Computed values

## CoPtCu (space group Imm2)
HSE06 results
calculated band gap Eg: 0.00 eV

## stannite Cu₂HgGeS₄
PBE0 results
calculated band gap Eg: 1.73 eV
experiment: Cu2HgGeS4 (high-temperature orthorhombic, Pmn21): band gap = 1.6 eV

## trigonal RbYS₂ (space group P-3m1)
sX-LDA results
calculated band gap Eg: 2.88 eV
experiment: RbYS2 (R-3m): band gap = 4.04 eV (doped, band edge in photoluminescence excitation)

## TiSi2-type titanium digermanide, [001] axis strained uniaxially by -0.5%
SCAN results
calculated band gap Eg: 0.00 eV
experiment: unstrained TiGe2 (Fddd): band gap = 0 eV (metallic, no gap)

## KCdSbBr6 (space group P312)
HSE06 results
calculated band gap Eg: 3.73 eV

## InGaSe2 (space group P3m1), at 0.5 GPa
HSE06+D3 results
calculated band gap Eg: 1.30 eV

## tetragonal Sr₂Cu (space group I4/mcm), using the Sr₂Au cell parameters
HSE06 results
calculated band gap Eg: 0.00 eV

## Hf2InN (space group R-3m)
HSE03 results
calculated band gap Eg: 0.00 eV

## β-mercuric sulfide, [001] axis strained uniaxially by -0.5%
PBEsol results
calculated band gap Eg: 0.00 eV
experiment: HgS (F-43m): optical gap = 0.54 eV (film, absorption edge from transmission and reflection)

## orthorhombic CrPd₂Ni₃P₃ (space group Amm2)
HSEsol results
calculated band gap Eg: 0.00 eV

## cubic AgZnGe (space group F-43m)
AM05 results
calculated band gap Eg: 0.00 eV

## Li3MoO3F3 (space group R3), at 6 GPa
PBEsol results
calculated band gap Eg: 4.12 eV

## Ag2AsOF5 (space group Imm2)
HSE06 results
calculated band gap Eg: 3.31 eV

## InGaAl3P5 (space group Imm2), -0.5% biaxial strain in the (001) plane
HSE06 results
calculated band gap Eg: 2.19 eV

## monoclinic HgN₂ (space group C2/m)
HSE06 results
calculated band gap Eg: 1.01 eV

## monoclinic Ca₂Zn₂SiGe (space group C2/m)
vdW-DF3-opt1 results
calculated band gap Eg: 0.00 eV

## tetragonal In₄P₃Sb (space group I-42m)
r2SCAN results
calculated band gap Eg: 0.60 eV

## hexagonal Mo₄ZnGaC₂ (space group P-6m2)
HSE06 results
calculated band gap Eg: 0.00 eV

## NaAsS2 (space group R-3m), on the lattice of NaAsSe2
HSE06 results
calculated band gap Eg: 1.46 eV
experiment: unstrained NaAsS2 (P21/c): band gap = 2.23 eV

## Ga2AsBi (space group R3m)
LDA results
calculated band gap Eg: 0.00 eV

## orthorhombic Ca₂SnTe₃ (space group Immm), [010] axis strained uniaxially by -1%
PBEsol results
calculated band gap Eg: 1.15 eV

## trigonal Ti₃Pt₃Sn₂Si (space group P3m1)
HSE06 results
calculated band gap Eg: 1.35 eV

## Sc3AuO6 (space group P-1)
HSE06 results
calculated band gap Eg: 3.47 eV

## rhombohedral SnSi₃ (space group R3m), +0.8% equibiaxial strain in (0001)
GW (G0W0 from HSE06) results
calculated band gap Eg: 0.86 eV